First-principles data

Within r²SCAN, Ge₄RuP₄ (P1, No. 1) is found to have a volume of 18.1 Å³ per atom.
NiCu(001) surface (C2/m, No. 12) (11.5 Å film) was studied in PBEsol, where its work function equals 4.45 eV.
Hf₆CoPd₂ (Amm2, No. 38) was studied in r²SCAN, where its lattice constant a equals 3.319 Å, its lattice constant b equals 13.92 Å, its lattice constant c equals 7.432 Å, its density equals 12.99 g/cm³, its mean distance to the nearest neighbour equals 2.655 Å and its shortest distance between two atoms equals 2.512 Å.
The (110) surface of ZrTaIr2 (P4/mmm) (4.2 Å film) was studied in HSE12s, where its calculated band gap equals 0.00 eV.
Within MACE-MPA-0 (machine-learned potential), CaNi₄Si₆(001) surface (I-42m, No. 121) (8.4 Å film) is found to have a surface energy of 1.16 J/m².
Within HSE06, TiNb₂Ga₄(101) surface (I4/mmm, No. 139) (8.4 Å film) (remark: doubtful: it includes the strain energy of another functional's geometry) is found to have a surface energy of 1.72 J/m².
Within BEEF-vdW, a Ge_In center (site 2 of 3) in Ca₂AgIn₈ (P4/mmm, No. 123) (1 in 32) is found to have a density of states within about 0.4 eV of the Fermi level of 0.445 states/eV per atom.
wurtzite ZnTe (P63mc) was studied in HSE06, where its calculated band gap equals 2.26 eV. Experiment gives ZnTe (P63mc) a band gap of 2.3 eV (nanostructure, micro-photoluminescence of single nanowires at room temperature).
Within r²SCAN, a v_Cu× center (site 1 of 4) in HfCu₈In₃ (P3m1, No. 156) (36-atom cell) is found to have a density of states within about 0.4 eV of the Fermi level of 0.321 states/eV per atom.
AgInTe2 (I-42d) was studied in LDA, where its calculated gap between filled and empty levels equals 0.029 eV.
Within r²SCAN, infinite-layer CaCuO₂ is found to have a density of states within about 0.4 eV of the Fermi level of 0.180 states/eV per atom, a shear modulus (Hill average) of 74.98 GPa, a Young's modulus (Hill average) of 190.4 GPa, an elastic constant C11 of 331.7 GPa, an elastic constant C12 of 160.1 GPa and an elastic constant C13 of 36.17 GPa.
Sr₃SiCl₂(100) surface (Immm, No. 71) (12.2 Å film) was studied in PBEsol, where its electron affinity equals 2.31 eV.